Task: estimate the r2SCAN result for an isolated Ir impurity in platinum silicide (Pt2Si) (space group I4/mmm).
Answer: ΔH_sol(Ir on Pt site) -0.89 eV, ΔH_sol(Ir on Pt site) at saturation -0.07 eV, Ir_Pt defect relaxation volume ΔV_rel -1.4 Å3 and Ir_Pt–vacancy binding energy -0.02 eV

Q: What does HSE06 give for BaZrO3 (space group I4/mcm)?
A: The computed electronic band gap is 4.70 eV.
When BaZrO3 (perovskite, Pm-3m) is measured, the band gap is 5.0 eV (powder, optical spectroscopy).

Task: estimate the HSE06 with spin-orbit coupling where it matters, averaged at 300 K, over all directions result for bismuth indium selenide (BiInSe) (space group Pnma).
Answer: average effective mass of holes with the HSE06 hybrid functional 0.28 m_e

Q: What does r2SCAN+D4 give for copper zirconium chloride (Cu2ZrCl6) (space group P1)?
A: The mean atomic volume is 23.2 A^3/atom.

Q: What does r2SCAN give for Mn6Fe7 intermetallic (space group R-3m)?
A: The maximum local magnetic moment is 3.80 μB, the net magnetization is 0.00 T and the abs(P(E_F)) is 0.00 %.

Task: estimate the r2SCAN+rVV10 result for CaGeSe2 (space group P21/c).
Answer: B_0 39 GPa

Q: What does HSE06 give for barium ruthenium tungsten oxide (Ba12Ru3WO28) (space group P-1)?
A: The computed E_g (direct) is 0.65 eV.

Task: estimate the the study of adsorption in HSE06+D4 (starting from r2SCAN+rVV10's structures) result for the (0001) surface of AlGeTe (space group R-3m) (remark: at this coverage).
Answer: H adsorption energy (HSE06+D4) 1.32 eV

Task: estimate the r2SCAN result for the (001) surface plane of orthorhombic CaZrO3 (space group Pnma).
Answer: surface formation energy 1.31 J/m2

Q: What does HSE06 give for Y2Br3 (space group C2/m)?
A: The computed electronic band gap is 1.18 eV.

Task: estimate the band alignment in G0W0 (on r2SCAN's bands) result for the (0001) surface plane of mercury gallium sulfide (HgGa2S2) (space group R-3m).
Answer: E_vac − E_VBM at the G0W0 level 6.46 eV and depth of the G0W0 quasiparticle conduction band edge below the vacuum level 4.07 eV

Task: estimate the r2SCAN result for NbMn2 intermetallic (space group P63/mmc).
Answer: D_calc 7.62 g/cm3, decomposition energy (negative if stable) -27 meV/atom, cohesive energy of the solid 4.34 eV atom⁻¹ and density of states at the Fermi level 0.78 per eV per atom

Q: What does r2SCAN give for a Ni_i center in zirconium aluminum carbide (Zr5Al3C) (space group P63/mcm)?
A: The binding energy (BE) of one additional Ni atom is -0.40 eV, the excess volume of the cell with one added Ni atom over the pristine cell is 11.2 Å3 and the change in total magnetization of the cell upon insertion of one Ni atom is 0.00 μB.

Task: estimate the HSE06 result for weberite Cd2Sb2O7.
Answer: computed electronic band gap 2.53 eV

Task: estimate the the study of doping limits (r2SCAN, against HSE06's band edges) result for strontium tungsten oxide (Sr7W4O19) (space group C2/m).
Answer: p-type pinning energy relative to the VBM 1.70 eV

Task: estimate the r2SCAN result for SrSiN2 (space group P21/c).
Answer: splitting between the lowest and next conduction bands at the conduction band minimum 0.69 eV, smallest energy separation to the next band among states near the valence band maximum 0.13 eV, hole effective mass in the lightest direction 0.81 m_e, effective hole mass m_h* along the direction of largest mass 7.60 m_e, splitting between the spin-up and spin-down valence band maxima 0.00 eV and energy separation between the highest and second-highest valence bands at the VBM k-point 0.31 eV

Task: estimate the r2SCAN result for shandite-type Pd3Pb2S2.
Answer: modulus of elasticity in shear 22 GPa and Young modulus 60 GPa

Q: What does r2SCAN+rVV10 give for PbSi3 (space group P-4m2) (remark: with most of the surface rearranged)?
A: The elongation of the Wulff shape is 1, the ECS flatness is 1.09, the relative area of the most exposed facet family in the Wulff construction is 57 %, the mean surface energy of the equilibrium morphology is 0.83 J/m2, the ΔE_f (5 nm particle) is 0.454 eV atom⁻¹ and the sphericity of the Wulff shape is 0.95.

Q: What does r2SCAN give for zirconium rhodium phosphide (ZrRhP) (space group Pnma)?
A: The net spin moment is 0.00 Bohr magnetons per atom.

Q: What does r2SCAN give for niobium chromium nitride (Nb3Cr3N) (space group Fd-3m)?
A: The mean atomic volume is 13.4 A^3/atom.

Q: What does a search for surface states (r2SCAN+rVV10) give for HgAu2SnSeS3 (space group Cm) (remark: a narrow gap among heavy atoms, without spin-orbit coupling)?
A: The computed energy depth to which empty surface states extend into the bandgap is 0.00 eV, the computed in-gap extent of occupied surface states above the bulk VBM is 0.00 eV and the computed total extent of surface states into the band gap is 0.00 eV.

Task: estimate the r2SCAN result for Ba2Mg(PO4)2 (space group P21/c).
Answer: heat of formation -3.06 eV atom⁻¹

Task: estimate the HSE06 result for barium iron tantalum oxide (Ba4FeTaO8) (space group Cmmm).
Answer: computed electronic band gap 3.17 eV

Q: What does r2SCAN+U give for the (110) surface plane of Sr15HgCo8Nb8O48 (space group I-4) (spin-unpolarized)?
A: The surface formation energy is 1.33 J/m2.

Task: estimate the r2SCAN+rVV10 result for mercury zinc telluride (HgZn2Te3) (space group Cc).
Answer: B_0 49 GPa

Task: estimate the PBEsol result for interstitial S in Hf11N12 (space group P-1).
Answer: binding energy (BE) of one additional S atom -3.43 eV, excess volume of the cell with one added S atom over the pristine cell 9.6 Å3 and change in total magnetization of the cell upon insertion of one S atom 0.00 μB

Task: estimate the HSE06 result for ordered Ba0.25Sr0.75ZrO3 (space group Pm).
Answer: mean atomic volume 14.0 A^3/atom

Q: What does r2SCAN give for rubidium mercury oxide (Rb2HgO2) (space group I4/mmm)?
A: The modulus of elasticity in shear is 13 GPa and the Young modulus is 33 GPa.

Q: What does r2SCAN+U give for Mg14FeSnSi8O32 (space group P-1)?
A: The modulus of elasticity in shear is 75 GPa and the Young modulus is 188 GPa.

Task: estimate the r2SCAN+rVV10 result for gold tin selenide (AuSn3Se2) (space group I4/mmm).
Answer: mean atomic volume 24.7 A^3/atom

Q: What does r2SCAN give for tantalum iron germanide (TaFeGe) (space group Pnma)?
A: The mean atomic volume is 14.5 A^3/atom.

Q: What does r2SCAN give for Li4Ge2Si3O12 (space group R-3c)?
A: The mean atomic volume is 10.3 A^3/atom.